Computed values

Formula  Space group  System  Functional  Remark  Result  measured
vanadium monotelluride (VTe)  No. 63  uniaxial strain ε = +2.4% along [100]  HSE06  -  largest spin moment on one atom 2.412 μB  -
RbSc<sub>5</sub>Te<sub>8</sub>  No. 12  -  HSE06  -  calculated smallest direct gap 1.300 eV  -
Rb<sub>2</sub>SrSn<sub>2</sub>Te<sub>4</sub>  No. 12  -  HSE06  -  formation energy -0.97 eV per atom  -
CuInSnTeSe<sub>3</sub>  No. 1  -  HSE06  -  longest distance from Cu to its first shell of neighbours 2.617 Å  -
Ti<sub>6</sub>Al<sub>3</sub>C<sub>2</sub>N  No. 182  (0001) plane strained biaxially by +1.5%, remaining dimensions unchanged  r2SCAN  -  mean distance to the nearest neighbour 2.299 Å; shortest distance from Al to its first shell of neighbours 2.876 Å; longest distance from Al to its first shell of neighbours 3.087 Å  -
gallium (Ga)  No. 166  -1.5% equibiaxial strain in (0001)  BEEF-vdW  -  volume 23.0 Å³ per atom  unstrained Ga (Cmcm): volume 18.68 Å³/atom (257 K, diffraction)
Ca<sub>8</sub>Ni<sub>3</sub>Pt  No. 6  -  r2SCAN  -  density of states within about 0.4 eV of the Fermi level 0.707 states/eV per atom  -
Y<sub>2</sub>ZrC<sub>3</sub>  No. 164  with the lattice vectors of Y<sub>2</sub>ZrN<sub>3</sub>  WC  -  density of states within about 0.2 eV of the Fermi level 0.567 states/eV per atom  -
CsCoCrO<sub>4</sub>  No. 59  -  PBE+U  -  largest spin moment on one atom 2.130 μB  -
Ir3Co4  Immm  at 9 GPa  LDA  -  magnetic moment 0.29 μB per atom  -
Sc4TiCd5  P4/mmm  +1% biaxial strain in the (110) plane, other dimensions held  PBEsol  -  density of states within about 0.2 eV of the Fermi level 1.099 states/eV per atom; spin polarisation near the Fermi level -2.38 %; largest spin moment on one atom 0.437 μB; energy relative to the unstrained cell 2.414 meV/atom; mean in-plane stress, positive in tension 1.848 GPa  -
Pb<sub>3</sub>HgTe<sub>4</sub>  No. 15  P1 ordering, 42% unlike pairs  PET-OMat-S (machine-learned potential)  -  shear modulus (Hill average) 12.72 GPa; Young's modulus (Hill average) 32.05 GPa; highest zone-centre vibration of the computed cell 127.7 cm⁻¹; energy relative to the C2/m order 1.568 meV/atom; Poisson's ratio (Hill average) 0.260; longitudinal speed of sound in a polycrystal 2.237 km/s  -
TiW<sub>2</sub>Mn  No. 129  (001) plane strained biaxially by +2.4%, remaining dimensions unchanged  r2SCAN  -  mean distance to the nearest neighbour 2.677 Å; shortest distance from W to its first shell of neighbours 2.692 Å; longest distance from W to its first shell of neighbours 3.231 Å  -
Cu<sub>3</sub>In<sub>2</sub>  No. 164  with the lattice vectors of Ni<sub>3</sub>In<sub>2</sub>  SG4  -  density of states within about 0.2 eV of the Fermi level 0.230 states/eV per atom  -
ScInSi<sub>2</sub>O<sub>7</sub>  No. 74  -3% equibiaxial strain in (001)  LAK  -  electron effective mass 0.63 electron masses  -
C<sub>10</sub>H<sub>4</sub>N<sub>4</sub>S<sub>4</sub>  No. 14  pressurized to 6 GPa  LDA  -  hole mass (harmonic mean over directions) 0.849 m_e  -
Hg3Zn2S5  I-4m2  +0.5% uniaxial strain along [001]  PBEsol  doubtful: the gap is so narrow that the bands may be inverted  hole mass (harmonic mean over directions) 0.085 m_e  -
chalcopyrite MgSiP2  I-42d  -4.5% uniaxial strain along [110]  HSE06  -  lattice constant a 5.587 Å; lattice constant c 10.48 Å; density 2.325 g/cm³; mean distance to the nearest neighbour 2.302 Å; shortest distance from Si to its first shell of neighbours 2.235 Å; longest distance from Si to its first shell of neighbours 2.249 Å  unstrained MgSiP2 (chalcopyrite, I-42d): a = 5.718 Å (298 K), density 2.3 g/cm³ (298 K, X-ray)
chalcopyrite copper gallium telluride  -  -  GW (G0W0 from PBE)  -  calculated band gap 0.97 eV  band gap 1.23 eV (chalcopyrite)
V<sub>2</sub>Mo<sub>5</sub>  No. 12  -  MACE-MPA-0 (machine-learned potential)  -  bulk modulus 293 GPa  -
Ca<sub>2</sub>V<sub>2</sub>S<sub>3</sub>O<sub>3</sub>  No. 42  -  GAM  not the ground state; doubtful: it includes the strain energy of another functional's geometry  formation energy -1.49 eV per atom  -
CsCl-type IrAl  -  (111) plane strained biaxially by +1.5%, remaining dimensions unchanged  r2SCAN+rVV10  -  density of states within about 0.2 eV of the Fermi level 0.283 states/eV per atom; energy relative to the unstrained cell 10.96 meV/atom; mean in-plane stress, positive in tension 8.447 GPa  -
TaW<sub>3</sub>Cu<sub>2</sub>  No. 65  +3% strain along [010], no Poisson relaxation  r2SCAN  -  calculated band gap 0.00 eV  -
Sc<sub>5</sub>FeAg<sub>4</sub>  No. 123  -  PBEsol  -  bulk modulus 98 GPa  -
AsPTe<sub>3</sub>  No. 12  -  rVV10  -  formation energy 0.10 eV per atom  -
Mg<sub>2</sub>Zn<sub>3</sub>STe<sub>4</sub>  No. 160  -  PBEsol  -  electron effective mass 0.16 electron masses  -
C<sub>6</sub>H<sub>10</sub>N<sub>22</sub>O<sub>4</sub>  No. 2  pressurized to 3 GPa  rVV10  without LO-TO splitting  highest zone-center phonon 3429 cm⁻¹  C6H10N22O4 (P-1) at ambient pressure: highest zone-centre phonon 3417 cm⁻¹ (infrared)
Ni<sub>2</sub>CoCuIn<sub>2</sub>  No. 156  -1.5% equibiaxial strain in (0001)  PBEsol+DMFT  -  largest lasting moment of a d shell in the paramagnet 0.497 μB; largest instantaneous moment of a d shell 1.439 μB; mass enhancement of the quasiparticles 1.630  -
triclinic CsRbSb₂O₅  P1  using the CsRbBi₂O₅ cell parameters  HSE06  -  calculated smallest direct gap 4.287 eV  -
nitronium nitrate (N2O5)  P63/mmc  at 1 GPa  GW (G0W0 from HSE06)  -  calculated band gap 6.06 eV  -
Y<sub>3</sub>ZrRh<sub>4</sub>  No. 123  -  SCAN  doubtful: it includes the strain energy of another functional's geometry  formation energy -0.94 eV per atom  -
MnSe2  P-3m1  spins parallel  MGGAC  -  calculated band gap 0.00 eV  -